Computed values

| compound | space group | case | method | remark | result | experiment |
|---|---|---|---|---|---|---|
| HgPbCl<sub>6</sub> | R-3, No. 148 | - | GGA-PBEsol | - | electron effective mass 0.38 m_e | - |
| TiAgZnIn | P4mm | - | optB86b-vdW | - | formation energy -0.11 eV/atom | - |
| Ba<sub>2</sub>MgV<sub>2</sub>O<sub>8</sub> | R-3m, No. 166 | - | r²SCAN | - | calculated band gap 4.03 eV | - |
| FeSi2 | P4/mmm | -2.4% biaxial strain in the (001) plane | GGA-PBEsol | - | volume 11.8 Å³/atom | unstrained FeSi2 (P4/mmm): volume 12.88 Å³/atom (diffraction) |
| MgGa<sub>2</sub>Si<sub>2</sub> | I4/mmm, No. 139 | - | MACE-MPA-0 (machine-learned potential) | - | lowest optical phonon at the zone centre (negative if imaginary) -77.26 cm⁻¹ | - |
| Nb<sub>2</sub>GeC MAX phase | - | - | DFT-LDA | - | formation energy -0.66 eV/atom | - |
| ZnS | R3m, No. 160 | +1.5% isotropic strain within the (0001) plane | r²SCAN | without LO-TO splitting | highest zone-center phonon 335 cm-1 | unstrained ZnS (F-43m): highest zone-centre phonon 277 cm⁻¹ (Raman scattering at room temperature) |
| PtPN | P2<sub>1</sub>3, No. 198 | - | GGA-PBEsol | - | volume 12.1 Å³/atom | - |
| ScInSe<sub>2</sub> | P6<sub>3</sub>/mmc, No. 194 | +2% equibiaxial strain in (0001), other strain components zero | HSE | - | calculated smallest direct gap 1.720 eV; energy relative to the unstrained cell 6.303 meV/atom; mean in-plane stress, positive in tension 1.905 GPa | - |
| LaBiO2Te | I4mm | - | PET-OMat-S (machine-learned potential) | - | volume 21.6 Å³/atom | - |
| LaW2Si2C | P4/mmm | - | HISS+SOC | - | calculated band gap 0.00 eV | - |
| ordered Cs<sub>0.5</sub>Rb<sub>0.25</sub>K<sub>0.25</sub>I | Cmmm, No. 65 | - | DFT-LDA | doubtful | hole mass (harmonic mean over directions) 0.829 m_e | - |
| Zn<sub>3</sub>PBrI<sub>2</sub> | Pm, No. 6 | - | HISS+SOC | - | calculated band gap 3.25 eV | - |
| CsNbS3 | Amm2 | - | optB88-vdW | doubtful: it includes the strain energy of another functional's geometry | formation energy -1.27 eV/atom | - |
| CdBr<sub>3</sub> | C2, No. 5 | - | GGA-PBEsol | doubtful | lattice constant c 8.951 Å | - |
| Mg2CdZn2Se5 | I-4m2 | - | GGA-PBEsol | - | elastic constant C13 46.78 GPa; elastic constant C33 71.73 GPa; elastic constant C44 24.92 GPa; Poisson's ratio (Hill average) 0.345; longitudinal speed of sound in a polycrystal 4.178 km/s; transverse speed of sound in a polycrystal 2.033 km/s | - |